| crystal | symmetry | case | functional | remark | result | measured |
|---|---|---|---|---|---|---|
| monoclinic Cu3PtCo | Cm | - | r2SCAN meta-GGA | - | near-Fermi-level density of states (DOS, window half-width ≈ 0.4 eV) 0.472 states/eV per atom; degree of spin polarisation around E_F -34.98 %; G_Hill 70.11 GPa; Young's modulus (Voigt–Reuss–Hill average) 187.1 GPa; largest on-site spin moment 2.007 Bohr magnetons; ν (Hill average) 0.334 | - |
| Sc2Se3 | - | freestanding sheet | DFT (PBEsol) | - | electron affinity χ 4.96 eV | - |
| tetragonal AlRh2Mg | P4/mmm | - | DFT (PBEsol) | without LO-TO splitting | highest optical phonon frequency at Γ 371 1/cm | - |
| orthorhombic CaNaClBr2 | Cmcm | (1 0 0) surface plane, d_slab = 8.2 Å | WC | - | computed band-gap energy 3.57 eV | - |
| trigonal Cs2SiH6 | P-3m1 | - | PET-MAD-S 1.6 (machine-learned potential) | doubtful: it relaxed to a cell whose proportions differ from the given one's by over 8% | C44 10.69 GPa; ν (Hill average) 0.219; longitudinal wave velocity of the polycrystalline aggregate 3.032 km/s; isotropic aggregate V_S 1.818 km/s; elastic Debye temperature θ_D 238.3 K | - |
| Ti3InS6 | P-3m1 | O substituting for S (site 1 of 3), 1 in 24 | DFT-LDA | doubtful: it includes the strain energy of another functional's geometry | substitution energy E_sub -2.13 eV | - |
| rhombohedral Ru3V2Ge2 | R3m | - | r2SCAN+SOC | doubtful: it includes the strain energy of another functional's geometry | E_form -0.41 eV atom⁻¹ | - |
| tetragonal Pt2NbMg | P4/mmm | (1 1 0) surface plane, d_slab = 4.0 Å | r2SCAN meta-GGA | - | near-Fermi-level density of states (DOS, window half-width ≈ 0.2 eV) 0.746 states/eV per atom | - |
| tetragonal Pd2CeSi2 | I4/mmm | - | N12 | - | total magnetic moment per atom 0.13 μ_B/atom | - |
| IrO2 | - | slab cut parallel to the (100) plane, ~9 Å thick, outermost O replaced by S | DFT (PBEsol) | - | near-Fermi-level density of states (DOS, window half-width ≈ 0.2 eV) 0.494 states/eV per atom | - |
| tetragonal PdPt2Ti2 | P4/mbm | V_Pd^× center, calculated in a cell of 30 atoms | DFT-LDA | - | near-Fermi-level density of states (DOS, window half-width ≈ 0.4 eV) 0.816 states/eV per atom | - |
| orthorhombic HfCuScSe4 | Imma | - | r2SCAN meta-GGA | - | computed HOMO-LUMO gap 0.000 eV | - |
| SrThCl6 | R-3 | (10-10) surface, 5.9 Å film | DFT (PBEsol) | - | average nearest-neighbor distance 2.691 Å; slab thickness d between the centres of the outermost atoms 4.329 Å; shortest interatomic distance 2.641 Å | - |
| tetragonal Al4CuPd2 | P4/mmm | Sn_Al center, 1 of 16 replaced | r2SCAN meta-GGA | - | cell length a 4.235 Å; lattice parameter c 6.003 Å; average bond length at the dopant site (12 nearest neighbors) 2.875 Å; relative variation of the volume per atom 1.837 % | - |
| Pd6Au5Ag | P2/m | (001) surface, 20.6 Å film | r2SCAN meta-GGA | - | near-Fermi-level density of states (DOS, window half-width ≈ 0.2 eV) 0.584 states/eV per atom | - |
| triclinic Sn3SbBi3 | P-1 | - | r2SCAN meta-GGA | - | E_form 0.10 eV atom⁻¹ | - |
| BaWO4 | C2/c | Sb substituting for W, 1 in 4 | r2SCAN meta-GGA | - | cell length a 8.034 Å; unit-cell edge length b 12.59 Å; lattice parameter c 5.681 Å; average bond length at the dopant site (4 nearest neighbors) 1.891 Å; relative variation of the volume per atom 0.476 % | - |
| triclinic CsGeBrI2 | P1 | I_Ge^× center, 30-atom simulation cell, with respect to the elemental phases | N12 | doubtful: it includes the strain energy of another functional's geometry | defect formation energy 1.68 eV | - |
| NiPtCu6 | P4/mmm | - | r2SCAN meta-GGA | - | volume 11.9 Å³ per atom | - |
| BaMg | Pmma | - | DFT (PBEsol) | - | elastic Debye temperature θ_D 168.9 K | - |
| monoclinic Ga3Al2N3As2 | C2 | - | HSE06 hybrid DFT | - | E_form -0.59 eV atom⁻¹ | - |
| trigonal In5AgNi2Pd2 | P3m1 | V_In^× center (site 5 of 5), calculated in a cell of 30 atoms | r2SCAN+rVV10 | - | near-Fermi-level density of states (DOS, window half-width ≈ 0.4 eV) 0.483 states/eV per atom | - |
| tetragonal Sn4PbS5 | I4 | (1 0 0) surface plane, d_slab = 9.1 Å | DFT (PBEsol) | - | IP 4.32 eV | - |
| rutile WO2 | P4_2/mnm | - | r2SCAN meta-GGA | - | volume 11.1 Å³ per atom | WO2 (P21/c): volume = 11.09 Å³/atom (diffraction) |
| Bi2Pd | Fm-3m | (110) surface, 7.2 Å film | HSE06 hybrid DFT | - | near-Fermi-level density of states (DOS, window half-width ≈ 0.2 eV) 0.338 states/eV per atom | - |
| monoclinic Ga2CaBa2P4 | C2/m | - | PET-OMat-S+D3(BJ) (machine-learned potential) | - | compression modulus 49 GPa | - |
| Zr2Ir3In2 | R-3m | - | SevenNet-0 (machine-learned potential) | - | C44 23.49 GPa; ν (Hill average) 0.408 | - |
| rhombohedral AlZnAg2Y4 | R-3m | (10-10) surface plane, d_slab = 7.3 Å | BEEF-vdW | doubtful: it includes the strain energy of another functional's geometry | surface energy σ 1.21 J/m2 | - |
| GaInCa3 | - | slab cut parallel to the (001) plane, film thickness ca. 8 Å, Miller indices {110} in the underlying tetragonal lattice, Y substitution at the outermost Ca positions | HSE06 hybrid DFT | doubtful | near-Fermi-level density of states (DOS, window half-width ≈ 0.2 eV) 0.749 states/eV per atom | - |
| monoclinic Rh2CoNb3 | C2/m | - | r2SCAN meta-GGA | - | Rh–neighbour distance averaged over the 12 closest atoms 2.780 Å; Co–neighbour distance averaged over the 12 closest atoms 2.767 Å | - |
| Sn3Ge3Si2 | Pm | P substituting for Sn (next to 2 Ge, 1 Si and 1 Sn), 1 in 12 | DFT (PBEsol) | - | substitution energy E_sub -0.03 eV | - |
| tetragonal AlScAgLiSe4 | I-4 | - | BEEF-vdW | - | computed band-gap energy 2.05 eV | - |